## TiNbVBi (I4/mmm)
DFT-r2SCAN results
atomic volume: 18.2 Å³/atom

## Pt (platinum) (No. 225), +3% uniaxial strain along [001]
DFT-PBEsol results
atomic volume: 15.1 Å³/atom
expt.: unstrained Pt (Fm-3m): volume = 15.08 Å³/atom (diffraction)

## RbMgTlF4 (I4mm)
DFT-PBEsol results
atomic volume: 16.2 Å³/atom

## fluorite-type strontium bromide
revPBE0 results
atomic volume: 35.1 Å³/atom
expt.: SrBr2 (P4/n): volume = 32.22 Å³/atom (diffraction)